KB3N2H12 (Cmcm): theory against experiment

### Volume
| source | value | notes |
|---|---|---|
| r2SCAN | 9.95 Å³/atom | calculated |
| expt. | 9.32 Å³/atom | 298 K, diffraction |